| Crystal | Symmetry | System | Method | Remark | Mean atomic volume [Å³ per atom] | observed |
|---|---|---|---|---|---|---|
| BaMgCu2P2 | P-3m1 | -0.5% biaxial strain in the (11-20) plane | PET-MAD-S 1.6 (machine-learned potential) | - | 18.4 | - |
| CaPdTe | F-43m | - | MS1 | - | 24.4 | - |
| YPt₂Zn | P4/mmm | - | LDA | - | 16.6 | - |
| antiperovskite Lu₃AlC | Pm-3m | - | SCAN+rVV10 | - | 20.7 | - |
| BaScLiSSe₂ | Cmcm | - | r2SCAN+D3(BJ)-ATM | - | 23.1 | - |
| Ba₂Sr₂AsSbCl₂ | P2/m | - | MACE-MPA-0 (machine-learned potential) | - | 37.2 | - |
| SrCd2O3 | P-3m1 | - | LDA | - | 13.5 | - |
| K3ZnF6 | P-1 | - | vdW-DF-C09 | - | 16.2 | - |
| BaAg2Cl8 | I422 | - | MS0 | - | 29.8 | - |
| Ag2CdPbS2Se2 | Fmm2 | - | HSE | - | 27.2 | - |
| CaIn2Ge2 | P-3m1 | - | SCAN | - | 24.9 | - |
| Ir₂TiAl₄ | R-3m | - | HSE | - | 15.2 | - |
| Zr₄CN₃ | I4/mmm | - | AM05 | - | 12.0 | - |
| AgCo₂BO₄ | I-42m | - | r²SCAN | not the ground state | 10.3 | - |
| CaCuMnGe₂ | I-4m2 | - | GGA-PBEsol | - | 17.2 | - |
| SrGa2Si2 | P-3m1 | - | r²SCAN | - | 22.4 | - |
| Hf₂TiCN₂ | I4/mmm | - | PET-OMAD-S (machine-learned potential) | - | 11.0 | - |
| Pb5Se3Te2 | Immm | - | LDA | - | 29.1 | - |
| Al₃BN₄ | R3m | - | r2SCAN+rVV10 | - | 9.3 | - |
| Cs₂LiInCl₆ | P-3m1 | +1.5% uniaxial strain along [1-100] | r²SCAN | - | 29.3 | unstrained Cs2LiInCl6 (R-3m): volume 28.02 Å³/atom (diffraction) |
| TiTa₄ | R-3m | - | HISS | - | 17.9 | - |
| HfCo2Au | P4/mmm | - | BLYP | - | 15.1 | - |
| Ti4C | I41/amd | - | PET-OMat-S (machine-learned potential) | - | 14.4 | - |
| Sn₇Ge₃PbSi | P3m1 | - | vdW-DF3-opt2 | - | 31.6 | - |